Simulation summary

α-Na2MoO4 was studied in GGA-PBEsol, where its lattice parameter a equals 9.090 Å, its density ρ equals 3.643 g/cm3 and its nearest-neighbor distance averaged over all atoms equals 1.951 Å. Experiment gives Na2MoO4 (Fd-3m) a = 9.12 Å (spinel) and a density of 3.6 g/cm³ (cubic, H1_1 type).

Within r2SCAN0, Ta2O5 (Cmmm) is found to have a calculated Eg^dir of 5.217 eV. As measured, Ta2O5 (Amm2) has a band gap of 4.0 eV (powder, diffuse reflectance).

LaLuAl2O6 (I-42m) (biaxially strained by +3% in the (001) plane) was studied in GGA-PBE, where its strain energy equals 16.27 meV per atom and its average in-plane stress (tensile positive) equals 7.663 GPa.

wurtzite BP was studied in GGA-PBE, where its average volume per atom equals 12 Å³ per atom. In experiments on BP (F-43m), the volume is 11.77 Å³/atom (diffraction).

GeHf2N4 (R3m) was studied in LDA, where its enthalpy of formation equals -1.3 eV atom⁻¹.

klockmannite CuSe was studied in r²SCAN, where its lattice parameter a equals 3.987 Å, its unit cell dimension c equals 17.35 Å, its density ρ equals 5.946 g/cm3 and its nearest-neighbor distance averaged over all atoms equals 2.365 Å. When it is measured, a = 3.94, c = 17.25 Å (klockmannite, approximately B18 type, subcell; superstructure a'=12a) and the density is 6 g/cm³.

Within PBE+D4, a nanosheet of InTe (lattice fixed to that of InSe) is found to have a conduction band minimum below the vacuum level of 3.2 eV.

Within GGA-PBE, YAlN2 (P4/mmm) is found to have an average volume per atom of 12 Å³ per atom.

ZrTi2N3 (Immm) (biaxially strained by -2% in the (001) plane) was studied in r²SCAN, where its density of states N(E) averaged over approximately EF ± 0.2 eV equals 0.403 states/eV per atom, its strain energy equals 15.80 meV per atom and its average in-plane stress (tensile positive) equals -12.20 GPa.

Si7C (P-43m) (under biaxial strain of +1.6% in the (111) plane, other dimensions fixed) was studied in optB88-vdW, where its density of states N(E) averaged over approximately EF ± 0.2 eV equals 0.040 states/eV per atom.

Within r²SCAN, 211 MAX phase Zr2AlC is found to have a density ρ of 5.287 g/cm3, a nearest-neighbor distance averaged over all atoms of 2.486 Å, a lattice parameter a of 3.319 Å, a unit cell dimension c of 14.58 Å and a mean distance d_avg of the 3 nearest atoms from the Zr site of 2.297 Å. When it is measured, the density is 5.3 g/cm³ (theoretical density from lattice parameters) and a = 3.324, c = 14.571 Å (polycrystal, XRD).

WMo (Cmmm) (-2% biaxial strain in the (100) plane) was studied in EAM (force field) (remark: without LO-TO splitting), where its ω_max(Γ) equals 275 cm-1.